* TiO2 in P42/nmc, on the lattice of ZrO2: r2SCAN calculated direct gap Eg,dir 2.358 eV [observed: unstrained TiO2 (anatase, I41/amd): smallest direct gap = 3.98 eV (experiment quoted from earlier work)]
* Al2LaO6Y in I-42m, no. 121, at 12 GPa: PBEsol calculated direct gap Eg,dir 3.619 eV